Compound & Space group & Theory & Result & experimental value \\
\hline
Ag$_3$SbS$_3$ & R3, No. 146 & r2SCAN+rVV10 & ΔH$_f$ 0.0 eV per atom & Ag3SbS3 (R3c): formation enthalpy = -141 kJ/mol, or -0.2088 eV/atom (powder, 298 K, EMF with solid electrolyte) \\
trigonal LiTlAs₂O₆ & P3̄, no. 147 & r2SCAN+rVV10 & volume per atom 12 A^3/atom & - \\
MnNi$_6$BeTe & Amm2, No. 38 & r2SCAN+rVV10 & theoretical energy band gap 0.0 eV & - \\
BaMg(OH)4 & P4/nmm & r2SCAN & crystallographic density D$_x$ 2.76 g/cc; energy relative to the most stable decomposition products 184 meV atom⁻¹; cohesive energy E$_c$ 4.17 eV per atom & - \\
V$_2$Ru$_4$BeAs & P4/mmm, No. 123 & r2SCAN & ΔH$_f$ -0.4 eV per atom & - \\
C14 YMg$_2$ & P6$_3$/mmc, No. 194 & PBE & crystallographic density D$_x$ 2.92 g/cc; energy relative to the most stable decomposition products 2 meV atom⁻¹; cohesive energy E$_c$ 2.49 eV per atom; electronic density of states at the Fermi level N(E$_F$) 1.14 per eV per atom & - \\
Hf$_4$CoP & P4/nbm, No. 125 & r2SCAN & crystallographic density D$_x$ 12.44 g/cc; energy relative to the most stable decomposition products 73 meV atom⁻¹; cohesive energy E$_c$ 6.23 eV per atom; electronic density of states at the Fermi level N(E$_F$) 0.86 per eV per atom & - \\
GdCoIrSi$_2$ & I$\bar{4}$m2, No. 119 & r2SCAN & rigidity modulus 108 GPa; elastic modulus (E) 266 GPa & - \\
LiMg$_2$Ag & Fm$\bar{3}$m, No. 225 & r2SCAN & magnetization M 0.0 Bohr magnetons per atom & - \\
BaAlBO$_4$ & P2$_1$/c, No. 14 & r2SCAN & volume per atom 13 A^3/atom & - \\
Ga(OH)F$_2$ & P1, No. 1 & r2SCAN+rVV10 & bulk modulus B$_0$ 69 GPa & - \\
SrFeO$_3$ & R$\bar{3}$m, No. 166 & r2SCAN+U & maximum on-site magnetic moment 3.61 μB; magnetization 0.49 T; absolute spin polarisation at the Fermi level 100 %; magnetic energy difference ΔE = E$_{other}$ − E$_{FM}$ (lowest-energy other order) -17 meV per magnetic atom & SrFeO3 (Pm-3m): ordered moment = 2.96 μB (for Fe, at 2 K, by neutron diffraction, on a single crystal), saturation moment per atom = 0.7 μB (in a saturating field, 4 K, pulsed-field magnetization along [111]) \\
MgBeH$_4$ & C222$_1$, No. 20 & HSE06 & volume per atom 11 A^3/atom & - \\
SiPH6Br & Cm & HSE06 & theoretical min. direct gap 5.89 eV & - \\
Ni$_2$O$_3$ & R$\bar{3}$c, No. 167 & r2SCAN & crystallographic density D$_x$ 5.99 g/cc; cohesive energy E$_c$ 4.45 eV per atom & Ni2O3 (phase not stated): density = 4.83 g/cm³ \\
HoLuS$_3$ & R32, No. 155 & r2SCAN+rVV10 & ΔH$_f$ -2.3 eV per atom & - \\
KNiI4 & I41/a & r2SCAN+rVV10 & magnetization M 0.0 Bohr magnetons per atom & - \\
AlScCs$_{2}$S$_{4}$ & C2/c & HSE06 & theoretical energy band gap 4.1 eV & - \\
Hf(TeO3)F2 & P-1 & HSE06 & theoretical min. direct gap 5.50 eV & - \\
BaSrBi3 & Pnna & r2SCAN+rVV10 & crystallographic density D$_x$ 7.70 g/cc; energy relative to the most stable decomposition products 7 meV atom⁻¹; cohesive energy E$_c$ 3.26 eV per atom; electronic density of states at the Fermi level N(E$_F$) 0.27 per eV per atom & - \\
CsLuSiS$_4$ & C2/m, No. 12 & HSEsol & theoretical energy band gap 3.4 eV & - \\
CaAu$_4$Al$_8$ & I4/mmm, No. 139 & r2SCAN & crystallographic density D$_x$ 7.65 g/cc; energy relative to the most stable decomposition products 197 meV atom⁻¹; cohesive energy E$_c$ 3.75 eV per atom; electronic density of states at the Fermi level N(E$_F$) 0.30 per eV per atom & - \\
Tl$_2$Ba$_4$Cu$_2$O$_9$ & Pmmm, No. 47 & r2SCAN & ΔH$_f$ -1.8 eV per atom & - \\
Ho2NiPt7 & Pmm2 & r2SCAN & volume per atom 16 A^3/atom & - \\